First-principles data

Measurements on MgTiO3 (R-3) find a band gap of 3.7 eV (geikielite). Calculations on geikielite (MgTiO3) (R-3) with DFT-HSE06 yield a calculated band gap of 5.32 eV.
With DFT-HSE06, we obtain for AuOBr (Cmme) a calculated band gap of 1.38 eV.
Calculations on CsSnICl2 (#127) with DFT-HSE06 yield a calculated band gap of 1.09 eV.
With DFT-r2SCAN, we obtain for Cr2WSbO8 (#3) a calculated band gap of 0.00 eV.
Experimentally, LiNbO3 (trigonal, R3c) has a band gap of 4.2 eV (single crystal). Calculations on LiNbO3 (#40) with DFT-r2SCAN yield a calculated band gap of 4.75 eV.
Calculations on LuNbO4 (#13) with DFT-PBE yield a calculated band gap of 3.41 eV.
Calculations on Rb2LiScF6 (Fm-3m) with r2SCAN+rVV10 yield a calculated band gap of 7.59 eV.
Calculations on LiOH (#99) with DFT-HSE06 yield a calculated band gap of 4.91 eV.
Calculations on AlMoO4 (#2) with DFT-HSE06 yield a calculated band gap of 1.68 eV.
With DFT-r2SCAN, we obtain for BaRu2O6 (P63/mcm) a calculated band gap of 0.97 eV.
With an optimally tuned hybrid, we obtain for NaSi (#218) a calculated band gap of 1.40 eV.
Calculations on Ba2SnB2S6 (#147) with DFT-HSE06 yield a calculated band gap of 1.05 eV.
With DFT-PBE, we obtain for LiAlS2 (Ibam) a calculated band gap of 3.94 eV.
With DFT-r2SCAN, we obtain for UPt2GaGe (#67) a calculated band gap of 0.00 eV.
With DFT-HSE06, we obtain for NaCuSe (#129) a calculated band gap of 1.19 eV.
With DFT-r2SCAN, we obtain for Na5LuO4 (#5) a calculated band gap of 2.35 eV.
With r2SCAN+rVV10, we obtain for ordered Hf1.5Ti0.5Te (#12) a calculated band gap of 0.00 eV.
With DFT-r2SCAN, we obtain for MnCo2Ni (#225) a calculated band gap of 0.00 eV.
With r2SCAN+U, we obtain for Bi2VO5 (#107) a calculated band gap of 1.51 eV.
With DFT-HSE06, we obtain for Sr2CuAlO4 (#123) a calculated band gap of 3.02 eV.
Calculations on ordered NaBr0.25Cl0.75 (#221) with DD-r2SCANH with spin-orbit coupling yield a calculated band gap of 8.30 eV.
Calculations on BaTaS3 (#194) with HSEsol yield a calculated band gap of 0.00 eV.
Calculations on Cu2CdHfTe4 (#111) with HSEsol yield a calculated band gap of 1.81 eV.
With DFT-HSE06, we obtain for Cs2AuSb (#63) a calculated band gap of 1.71 eV.
Calculations on RhSnS (P21/c) with DFT-HSE06 yield a calculated band gap of 0.56 eV.
Calculations on YbHF (P4/nmm) with DFT-HSE06 yield a calculated band gap of 2.34 eV.
Measurements on AgAlS2 (I-42d) find a band gap of 3.19 eV (single crystal, 300 K, thermoreflectance). Calculations on chalcopyrite AgAlS2 (#122) with DD-r2SCANH with spin-orbit coupling yield a calculated band gap of 3.78 eV.
With DFT-PBE, we obtain for BeB2 (R-3m) a calculated band gap of 0.00 eV.
With DFT-HSE06, we obtain for NaGaS2 (#122) a calculated band gap of 3.80 eV.
Calculations on LiCaBi (#62) with DFT-HSE06 yield a calculated band gap of 1.08 eV.
Experiment gives Li3N (P6/mmm) a band gap of 2.2 eV (300 K). Calculations on Li3N (#160) with DFT-HSE06 yield a calculated band gap of 2.49 eV.
Measurements on BeO (wurtzite, P63mc) find a band gap of 10.6 eV. Calculations on BeO (#194) (treated as non-magnetic) with DFT-PBE yield a calculated band gap of 5.34 eV.